{"compound": "Mo2S3Se", "space_group": "P3m1, #156", "method": "MS2", "remark": "doubtful: it includes the strain energy of another functional's geometry", "formation energy per atom [eV per atom]": -0.84}
{"compound": "HfW2Si6", "space_group": "C222", "method": "LAK", "remark": "doubtful: it includes the strain energy of another functional's geometry", "formation energy per atom [eV per atom]": -0.19}
{"compound": "ScGa2AlO6", "space_group": "R3", "method": "DFT-PBE", "formation energy per atom [eV per atom]": -2.51}
{"compound": "tin dioxide", "space_group": "P3221, #154", "expt.": "SnO2 (tetragonal, P42/mnm): formation enthalpy -577.6 kJ/mol (298.15 K)", "method": "DFT-PBE", "remark": "doubtful: it includes the strain energy of another functional's geometry", "formation energy per atom [eV per atom]": -1.32}
{"compound": "BiSbN2Cl2", "space_group": "Cmmm, #65", "method": "SCAN", "remark": "doubtful: it includes the strain energy of another functional's geometry", "formation energy per atom [eV per atom]": 0.23}
{"compound": "B11 TiCu", "expt.": "formation enthalpy -19.2 kJ/mol (powder, high-temperature calorimetry)", "method": "revPBE", "formation energy per atom [eV per atom]": -0.13}
{"compound": "indium gallium phosphide In3GaP4", "space_group": "P-43m, #215", "method": "DFT-r2SCAN", "formation energy per atom [eV per atom]": -0.40}
{"compound": "sodium cobalt zirconium chloride NaCoZr2Cl11", "space_group": "C2/m, #12", "method": "DFT-PBE", "formation energy per atom [eV per atom]": -1.48}
{"compound": "NbPt2SeTe5", "space_group": "P3m1", "method": "DFT-r2SCAN", "remark": "doubtful: it includes the strain energy of another functional's geometry", "formation energy per atom [eV per atom]": -0.46}
{"compound": "gold copper mercury iodide AuCuHgI4", "space_group": "P222, #16", "method": "DFT-PBEsol", "formation energy per atom [eV per atom]": -0.40}
{"compound": "Pt5Ga3", "space_group": "Cmmm", "method": "DFT-PBE", "formation energy per atom [eV per atom]": -0.55}
{"compound": "intermetallic TaTiIr4", "space_group": "F-43m, #216", "method": "PET-MAD-S 1.6 (machine-learned potential)", "formation energy per atom [eV per atom]": -0.36}
{"compound": "zirconium tin sulfide ZrSnS4", "space_group": "P-3m1, #164", "method": "DFT (LDA)", "remark": "doubtful: it includes the strain energy of another functional's geometry", "formation energy per atom [eV per atom]": -1.09}
{"compound": "antifluorite magnesium silicide", "expt.": "formation enthalpy -63.59 kJ/mol (cubic)", "method": "DFT-PBEsol", "formation energy per atom [eV per atom]": -0.16}
{"compound": "yttrium gallium aluminum phosphide Y2GaAlP4", "space_group": "Cm, #8", "method": "DFT-PBE", "remark": "doubtful: it includes the strain energy of another functional's geometry", "formation energy per atom [eV per atom]": -0.68}
{"compound": "hafnium zirconium silicide HfZrSi4", "space_group": "F222, #22", "method": "DFT-PBE", "formation energy per atom [eV per atom]": -0.54}